First-principles data

Task: estimate the r2SCAN meta-GGA result for ordered K0.5Na0.5TlO [Cm].
Answer: a-axis length 12.78 Å, b 3.558 Å, c lattice constant 6.046 Å, mass density 6.318 g cm⁻³, average nearest-neighbor distance ⟨dNN⟩ 2.399 Å and β (conventional cell) 105.9 degrees

Q: What does r2SCAN meta-GGA give for Ir2ZrCa [P4/mmm] ((001) plane strained biaxially by -1.5%)?
A: The a-axis length is 3.192 Å, the c lattice constant is 7.256 Å, the mass density is 11.59 g cm⁻³, the average nearest-neighbor distance ⟨dNN⟩ is 2.830 Å, the minimum distance from Ca to its nearest neighbors is 3.042 Å and the distance from Ca to its farthest first-shell neighbor is 3.628 Å.

Q: What does r2SCAN+D3(BJ) give for Sn2HfSe6 [R-3] (+1.2% [11-20] uniaxial strain)?
A: The a-axis length is 6.615 Å, the c lattice constant is 18.74 Å, the mass density is 6.197 g cm⁻³, the average nearest-neighbor distance ⟨dNN⟩ is 2.701 Å, the minimum distance from Hf to its nearest neighbors is 2.697 Å and the distance from Hf to its farthest first-shell neighbor is 2.712 Å.

Task: estimate the r2SCAN meta-GGA result for B19 AuTi.
Answer: a-axis length 4.607 Å, b 2.961 Å, c lattice constant 4.941 Å, mass density 12.06 g cm⁻³, average nearest-neighbor distance ⟨dNN⟩ 2.831 Å and minimum distance from Au to its nearest neighbors 2.831 Å
Experiment gives AuTi (Pmma) a = 4.632, b = 2.949, c = 4.886 Å (polycrystal, 300 K, X-ray diffraction, on the paper's own axes).

Q: What does r2SCAN meta-GGA give for AlTa5 [Cmmm]?
A: The a-axis length is 4.522 Å, the b is 13.62 Å, the c lattice constant is 3.438 Å, the mass density is 14.62 g cm⁻³, the average nearest-neighbor distance ⟨dNN⟩ is 2.815 Å and the mean separation ⟨d⟩ between tantalum and its 8 closest neighbors is 2.842 Å.

Task: estimate the r2SCAN meta-GGA result for Ge4C [R3m].
Answer: a-axis length 3.721 Å, c lattice constant 46.07 Å, mass density 5.457 g cm⁻³, average nearest-neighbor distance ⟨dNN⟩ 2.183 Å, minimum distance from Ge to its nearest neighbors 1.988 Å and distance from Ge to its farthest first-shell neighbor 2.451 Å

Task: estimate the r2SCAN meta-GGA result for ordered Ga0.75Al0.25P0.25As0.75 [Pmm2] (-1.5% [010] uniaxial strain).
Answer: a-axis length 3.976 Å, b 3.916 Å, c lattice constant 11.28 Å, mass density 4.648 g cm⁻³, average nearest-neighbor distance ⟨dNN⟩ 2.415 Å and minimum distance from As to its nearest neighbors 2.432 Å

Task: estimate the r2SCAN meta-GGA result for Pb2TiNbO6 [P4/mmm] (+2% biaxial strain in the (001) plane).
Answer: a-axis length 4.082 Å, c lattice constant 7.890 Å, mass density 8.226 g cm⁻³, average nearest-neighbor distance ⟨dNN⟩ 2.149 Å, minimum distance from Nb to its nearest neighbors 1.992 Å and distance from Nb to its farthest first-shell neighbor 2.041 Å

Q: What does r2SCAN meta-GGA give for C15 Co2La [Fd-3m]?
A: The a-axis length is 7.333 Å, the mass density is 8.649 g cm⁻³ and the average nearest-neighbor distance ⟨dNN⟩ is 2.742 Å.
Experiment gives Co2La (Fd-3m) a = 7.449 Å.

Task: estimate the DFT (PBEsol) result for NbRu3Si2 [P4/mmm].
Answer: a-axis length 2.908 Å, c lattice constant 9.446 Å, mass density 9.400 g cm⁻³, average nearest-neighbor distance ⟨dNN⟩ 2.532 Å and mean separation ⟨d⟩ between niobium and its 12 closest neighbors 2.818 Å

Q: What does DFT (PBEsol) give for Al2GaB2N5 [R3m] ((0001) plane strained biaxially by -0.75%)?
A: The a-axis length is 2.895 Å, the c lattice constant is 35.97 Å, the mass density is 4.108 g cm⁻³, the average nearest-neighbor distance ⟨dNN⟩ is 1.687 Å, the minimum distance from N to its nearest neighbors is 1.503 Å and the distance from N to its farthest first-shell neighbor is 1.930 Å.

Task: estimate the DFT (PBEsol) result for MgLaAgIn [F-43m].
Answer: a-axis length 7.270 Å, mass density 6.670 g cm⁻³ and average nearest-neighbor distance ⟨dNN⟩ 3.148 Å

Task: estimate the r2SCAN meta-GGA result for NiLa [C2/m].
Answer: a-axis length 7.039 Å, b 4.091 Å, c lattice constant 7.664 Å, mass density 6.247 g cm⁻³, average nearest-neighbor distance ⟨dNN⟩ 2.660 Å and mean separation ⟨d⟩ between nickel and its 3 closest neighbors 2.354 Å

Q: What does r2SCAN meta-GGA give for Al2Se3 [Cc] (+2% biaxial strain in the (001) plane)?
A: The a-axis length is 12.05 Å, the b is 6.912 Å, the c lattice constant is 7.386 Å, the mass density is 3.689 g cm⁻³, the average nearest-neighbor distance ⟨dNN⟩ is 2.366 Å and the minimum distance from Al to its nearest neighbors is 2.321 Å.
In the lab, unstrained Al2Se3 (monoclinic, Cc) shows a density of 3.91 g/cm³.

Q: What does HSE06 hybrid DFT give for AgAlSe2 [P3m1]?
A: The a-axis length is 3.722 Å, the c lattice constant is 7.146 Å, the mass density is 5.670 g cm⁻³, the average nearest-neighbor distance ⟨dNN⟩ is 2.550 Å and the mean separation ⟨d⟩ between aluminum and its 6 closest neighbors is 2.565 Å.
Experiment gives AgAlSe2 (chalcopyrite, I-42d) a density of 5.07 g/cm³ (X-ray).

Task: estimate the r2SCAN meta-GGA result for Al2BP3 [I-4m2].
Answer: a-axis length 3.609 Å, c lattice constant 16.01 Å, mass density 2.512 g cm⁻³, average nearest-neighbor distance ⟨dNN⟩ 2.208 Å, minimum distance from Al to its nearest neighbors 2.314 Å and distance from Al to its farthest first-shell neighbor 2.330 Å

Task: estimate the r2SCAN meta-GGA result for zinc-blende AlP [F-43m].
Answer: a-axis length 5.479 Å, mass density 2.341 g cm⁻³, average nearest-neighbor distance ⟨dNN⟩ 2.372 Å and mean separation ⟨d⟩ between phosphorus and its 4 closest neighbors 2.372 Å
In the lab, it shows a = 5.46 Å (cubic) and a density of 2.4 g/cm³ (cubic, 300 K).

Task: estimate the r2SCAN meta-GGA result for Hf3SiC [Cmcm].
Answer: a-axis length 3.428 Å, b 11.04 Å, c lattice constant 8.673 Å, mass density 11.65 g cm⁻³ and average nearest-neighbor distance ⟨dNN⟩ 2.363 Å

Task: estimate the r2SCAN meta-GGA result for Al3PdSr [I4mm].
Answer: a-axis length 4.354 Å, c lattice constant 11.02 Å, mass density 4.371 g cm⁻³ and average nearest-neighbor distance ⟨dNN⟩ 2.691 Å

Task: estimate the r2SCAN meta-GGA result for cadmium oxide [Fm-3m].
Answer: a-axis length 4.706 Å, mass density 8.184 g cm⁻³, average nearest-neighbor distance ⟨dNN⟩ 2.353 Å, minimum distance from O to its nearest neighbors 2.353 Å and distance from O to its farthest first-shell neighbor 2.353 Å
In experiments on CdO (Fm-3m), a = 4.72 Å (rock salt, X-ray diffraction) and the density is 8.15 g/cm³ (293 K, crystalline).

Task: estimate the r2SCAN meta-GGA result for Pt5GaP [P4/mmm] (-4.5% uniaxial strain along [110]).
Answer: a-axis length 3.843 Å, c lattice constant 7.011 Å, mass density 17.28 g cm⁻³, average nearest-neighbor distance ⟨dNN⟩ 2.480 Å, minimum distance from Pt to its nearest neighbors 2.415 Å and distance from Pt to its farthest first-shell neighbor 2.805 Å
Measurements on unstrained Pt5GaP (tetragonal, P4/mmm) find a = 3.897, c = 6.651 Å.

Q: What does HSE06 hybrid DFT give for zinc telluride [P63mc] (under 1 GPa pressure)?
A: The a-axis length is 4.313 Å, the c lattice constant is 21.18 Å, the mass density is 5.634 g cm⁻³, the average nearest-neighbor distance ⟨dNN⟩ is 2.642 Å, the minimum distance from Te to its nearest neighbors is 2.641 Å and the distance from Te to its farthest first-shell neighbor is 2.651 Å.
Experimentally, ZnTe (cubic, F-43m) at ambient pressure has a density of 5.72 g/cm³ (298 K).

Q: What does r2SCAN meta-GGA give for AlBN2 [R3m] (under 3 GPa pressure)?
A: The a-axis length is 2.841 Å, the c lattice constant is 13.93 Å, the mass density is 3.368 g cm⁻³, the average nearest-neighbor distance ⟨dNN⟩ is 1.638 Å, the minimum distance from Al to its nearest neighbors is 1.794 Å and the distance from Al to its farthest first-shell neighbor is 1.866 Å.

Q: What does rVV10 give for GeSeTe [P21/m]?
A: The a-axis length is 6.144 Å, the b is 3.983 Å, the c lattice constant is 7.222 Å, the mass density is 5.388 g cm⁻³, the average nearest-neighbor distance ⟨dNN⟩ is 2.713 Å and the mean separation ⟨d⟩ between germanium and its 6 closest neighbors is 2.924 Å.
Experimentally, GeSeTe (β) has a density of 5.2 g/cm³ (after shock compression).